First-principles data

## In (I41/amd)
LDA results
mean density of states in a window of roughly ±0.2 eV centred on EF: 0.541 states/eV per atom
average Fermi velocity: 12.73 10⁵ m/s

## CsCu2I3 (Cmcm), +1.5% equibiaxial strain in (010)
PBE results
CBM effective mass: 0.27 m_e

## CdZnO2 (P3m1), -2.25% equibiaxial strain in (0001)
PBE results
ΔE vs. the undeformed cell: 6.593 meV per atom
average in-plane stress (tensile positive): -3.291 GPa

## layered hexagonal aluminium nitride, uniaxial strain ∥ [0001]: +2.4%
PBE results
theoretical Eg (direct): 3.096 eV
experimental value: AlN (F-43m): smallest direct gap 5.93 eV (film, spectroscopic ellipsometry)

## MoVS2Se2 (P-6m2)
PBEsol results
mean density of states in a window of roughly ±0.2 eV centred on EF: 0.448 states/eV per atom
electron spin polarization in an energy window around EF: -39.54 %
maximum local spin moment: 0.606 μB

## Sn2Pb4C3Ge3 (P3m1)
PBEsol results
theoretical band gap Eg: 0.00 eV

## magnesite (magnesium carbonate) (R-3c)
r²SCAN+rVV10 results
ΔEf: -2.27 eV atom⁻¹
experimental value: formation enthalpy -266 kcal/mol (298 K)

## VMoSi4 (F222)
MACE-MPA-0 (machine-learned potential) results
G_VRH: 157.7 GPa
polycrystalline Young's modulus (Hill): 381.0 GPa

## diantimony tritelluride (Sb2Te3), 2D slab
PBE results
E_vac − E_CBM: 4.38 eV

## rock salt gallium mononitride (Fm-3m)
AM05 results
remark: without LO-TO splitting
maximum zone-center phonon frequency (no LO-TO splitting): 246 cm⁻¹
experimental value: GaN (F-43m): highest zone-centre phonon 552 cm⁻¹

## TaPtSe4 (C2/c)
LAK results
mean density of states in a window of roughly ±0.4 eV centred on EF: 0.486 states/eV per atom

## InGaN2 (P3m1), P3m1 order with 38% unlike pairs
PET-OMat-S (machine-learned potential) results
average volume per atom: 13.9 Å^3/atom

## HgMgSeTe (P4/mmm)
LDA results
mean density of states in a window of roughly ±0.2 eV centred on EF: 0.275 states/eV per atom
average Fermi velocity: 7.750 10⁵ m/s
G_VRH: 29.85 GPa
polycrystalline Young's modulus (Hill): 77.59 GPa
elastic constant C11: 110.4 GPa
elastic constant C12: 53.10 GPa

## YCI, 2D slab, biaxial in-plane strain ε = +2.4%
revPBE results
workfunction: 4.31 eV

## AgIn3As2Se2 (P-4m2)
PBEsol results
bulk modulus: 55 GPa

## Ba2ZrHfO6 (P4/mmm)
SevenNet-0 (machine-learned potential) results
ΔEf: -3.35 eV atom⁻¹